DFT results

Within PET-OMAD-S (machine-learned potential), SrCaTi2O6 [I-42m] is found to have a volume of 11 A^3/atom. Within DFT-PBEsol, a neutral tin-site vacancy in CoSn2 [I4/mcm] (supercell size: 24 atoms) is found to have an average nearest-neighbor outward relaxation at the defect site of -0.018 Å and a largest host-atom relaxation distance of 0.225 Å. Within r2SCAN+rVV10, a free-standing 2D crystal of 2H-WSSe [P63mc] (number of layers: 2) (remark: doubtful) is found to have a valence band maximum below the vacuum level of 4.6 eV. The (11-20) surface of K2PdC2 [P-3m1] (10.4 Å film) was studied in HSE06@PBE, where its calculated minimum direct energy gap equals 2.145 eV. Experimentally, bulk K2PdC2 (P-3m1) has a smallest direct gap of 2.55 eV (powder, diffuse reflectance). A neutral gallium-site vacancy in Hf5Ga3 [P63/mcm] (supercell size: 32 atoms) was studied in DFT-PBE, where its DOS within ~0.4 eV of E_F equals 0.831 states/eV per atom. Within DFT-PBE, Mg2CdZnO4(1 1 0) surface [P4mm] (slab thickness = 6.6 Å) is found to have a valence band maximum below the vacuum level of 4.9 eV. Pt2GeSi [Pmc21] was studied in PET-OMat-S (machine-learned potential), where its frequency of the lowest Γ-point optical mode (negative values denote imaginary frequencies) equals -32.36 cm-1. Within DFT-PBEsol, YCl3 [P63/m] is found to have a static dielectric constant ε_0 of 9. Within HSEsol, NaAgH2F4(0 1 0) surface [C2/m] (slab thickness = 7.0 Å) is found to have a calculated band gap E_g of 4.7 eV. Within DFT (LDA), substitutional sulfur on the bromine site in ordered CdCl1.5Br0.5 [P3m1] (substitution level 1/4) (remark: doubtful: it includes the strain energy of another functional's geometry) is found to have a substitution energy of 2.5 eV. NbAsP [C2/m] was studied in PET-OMAD-S (machine-learned potential), where its formation energy equals -0.7 eV per atom. Within PBE+D3(BJ), the (11-20) surface of GaAl3PAs3 [R3m] (10.0 Å film) (remark: doubtful: it includes the strain energy of another functional's geometry) is found to have a surface energy γ of 1.0 J/m2.